HSE06 gives rubidium lithium mercury selenide (RbLiHgSe2) (I-4m2) a calculated lowest direct bandgap of 1.597 eV.
HSE06@PBE gives defect chalcopyrite ZnAl2Te4 a calculated lowest direct bandgap of 2.436 eV.
rVV10 gives HfSe2Br2 (C2/m) a calculated lowest direct bandgap of 0.891 eV.
HSEsol+SOC gives In4NAs2Sb (I-4) (remark: doubtful: the gap is so narrow that the bands may be crossed or inverted) a calculated lowest direct bandgap of 0.102 eV.
MS0 gives MgGeO3 (R32) (on the lattice of MgSiO3) a calculated lowest direct bandgap of 4.710 eV. Experimentally, unstrained MgGeO3 (Pbca) has an optical gap of 5.68 eV (polycrystal, 295 K, diffuse reflectance).
LDA gives AuBiS2 (R-3m) a calculated lowest direct bandgap of 1.393 eV.
HSE06 predicts that Cs2Sr2BiAs (P4mm) has a calculated lowest direct bandgap of 1.476 eV.
r2SCAN+D3(BJ) gives SbOCl (P4/nmm) a calculated lowest direct bandgap of 2.966 eV.
HSE06 gives yttrium aluminum nitride (Y3AlN4) (R3m) a calculated lowest direct bandgap of 3.207 eV.
vdW-DF3-opt2 predicts that CsRbInGaO4 (I-4) (at 3 GPa) has a calculated lowest direct bandgap of 2.498 eV.
r²SCAN predicts that InBiO4 (P2/c) has a calculated lowest direct bandgap of 0.245 eV.
PBEsol+D3(BJ) predicts that Zn2SnSiN4 (I-4) has a calculated lowest direct bandgap of 1.548 eV.
HSE06 gives cubic Cu3N (+3% uniaxial strain along [111]) a calculated lowest direct bandgap of 1.491 eV, an energy relative to the unstrained structure of 2.478 meV per atom and a σ_uniaxial (tensile > 0) of 1.946 GPa. Experiment gives Cu3N (Pm-3m) a smallest direct gap of 1.79 eV (direct Tauc gap, N-rich film sputtered in pure N2 at 3.5 Pa, surface oxidised, transmission).
PBEsol predicts that CuCNS (P63mc) (+1.8% shear strain between [0001] and [1-100]) has a calculated lowest direct bandgap of 2.263 eV. In the lab, CuCNS (rhombohedral beta-CuCNS, R3m) shows a smallest direct gap of 3.84 eV (film, UV-vis absorption).
DD-r2SCANH gives Cs4OBrI (I4mm) a calculated lowest direct bandgap of 3.373 eV.
PBEsol+D3(BJ) gives NaLiH4O2BrI (Pm) (at 8 GPa) a calculated lowest direct bandgap of 4.330 eV.
HSE06 gives antiperovskite Sr3SnO (Pm-3m) (+0.8% uniaxial strain along [001]) a calculated lowest direct bandgap of 0.184 eV, an energy relative to the unstrained structure of 0.477 meV per atom and a σ_uniaxial (tensile > 0) of 0.741 GPa.
DD-r2SCANH predicts that YAlO3 (P3m1) (-3% biaxial strain in the (0001) plane, other dimensions held) has a calculated lowest direct bandgap of 6.512 eV.
r2SCAN50 gives MgPb2S2Se (I4/mmm) a calculated lowest direct bandgap of 3.615 eV.
r²SCAN predicts that PbGeAs2 (I-42d) (remark: doubtful: the gap is so narrow that the bands may be crossed or inverted) has a calculated lowest direct bandgap of 0.082 eV.
optB88-vdW predicts that ZrSiC2 (Pmn21) (on the lattice of TiSiC2) has a calculated lowest direct bandgap of 0.561 eV.
r²SCAN gives RbSnS2F (P21/m) a calculated lowest direct bandgap of 2.511 eV.
LDA predicts that H2SeCl (P1) (at 8 GPa) has a calculated lowest direct bandgap of 2.270 eV.
HSE06 gives gallium aluminum nitride (GaAl2N3) (P3m1) (+2% biaxial strain in the (0001) plane) a calculated lowest direct bandgap of 4.152 eV. As measured, GaAl2N3 (alloy, P63mc) has a band gap of 4.87 eV (film, optical transmittance and reflectance).